{"formula": "TaNbS5", "sg": "P2/m", "xc": "LDA", "N(E) within ~0.4 eV of EF [states/eV per atom]": 0.540}
{"formula": "Sn₃GeS₈", "sg": "P2/m", "xc": "rev-vdW-DF2", "avg. NN distance at the S site (3 neighbors) [Å]": 2.555}
{"formula": "fcc Rh", "xc": "optB88-vdW", "elastic modulus C44 [GPa]": 180.8, "isotropic Poisson ratio (VRH)": 0.258, "aggregate compressional wave velocity VP [km s⁻¹]": 6.205, "transverse sound velocity vt of the polycrystalline aggregate [km s⁻¹]": 3.546, "Debye temperature from elastic constants [K]": 483.8, "observed": "C44 184.1 GPa (single crystal, 300 K), Poisson's ratio 0.26 (fcc, 298 K, annealed), longitudinal speed of sound 6 km/s, transverse speed of sound 3.64 km/s (polycrystal), Debye temperature 500 K (fcc, calorimetric, low-temperature limit)"}
{"formula": "SiSSe", "sg": "P3m1", "xc": "PBE+D3(BJ)", "calculated density [g/cc]": 3.992, "nearest-neighbor distance averaged over all atoms [Å]": 2.371, "lattice parameter a [Å]": 3.371, "lattice constant c [Å]": 5.878, "avg. NN distance at the Si site (6 neighbors) [Å]": 2.386, "observed": "SiSSe (phase not stated): density 2.63 g/cm³ (orthorhombic, shock-synthesised)"}
{"formula": "Co6ZrSiGe5", "sg": "P6mm", "case": "+3% biaxial strain in the (0001) plane", "xc": "PBEsol", "volume [A^3/atom]": 13}
{"formula": "Mg₆WTeO₁₂", "sg": "R3̄", "xc": "PBE0@PBE", "calculated band gap [eV]": 6.0}
{"formula": "Al₇N₂P₃As₂", "sg": "Imm2", "case": "constrained to the Ga₇N₂P₃As₂ lattice", "xc": "PW91", "calculated band gap [eV]": 0.3}
{"formula": "TiTaNb₄N₆", "sg": "P3m1", "xc": "PBE", "calculated density [g/cc]": 8.935, "nearest-neighbor distance averaged over all atoms [Å]": 2.187, "lattice parameter a [Å]": 3.094, "lattice constant c [Å]": 15.35, "avg. NN distance at the Ti site (6 neighbors) [Å]": 2.153}
{"formula": "InAl4P5", "sg": "R3m", "case": "-3% uniaxial strain along [0001]", "xc": "SevenNet-l3i5 (machine-learned potential)", "volume [A^3/atom]": 21}
{"formula": "Co", "sg": "Im-3m", "xc": "rSCAN", "N(E) within ~0.2 eV of EF [states/eV per atom]": 0.915, "average Fermi velocity [10⁵ m/s]": 5.110, "spin polarization P close to the Fermi level [%]": -72.13, "maximum atom-resolved spin moment [μ_B]": 2.030, "observed": "Co (Im-3m): ordered moment 1.7 μB (film, for Co)"}
{"formula": "alpha-SnS", "sg": "Pnma", "xc": "HSE06@PBE", "remark": "doubtful", "calculated minimum direct band gap [eV]": 1.558, "observed": "smallest direct gap 1.3 eV (orthorhombic)"}
{"formula": "Ti₂Si₃C₅", "sg": "P3m1", "case": "ε_[0001] = +0.5%, uniaxial", "xc": "PBE", "calculated minimum direct band gap [eV]": 1.217}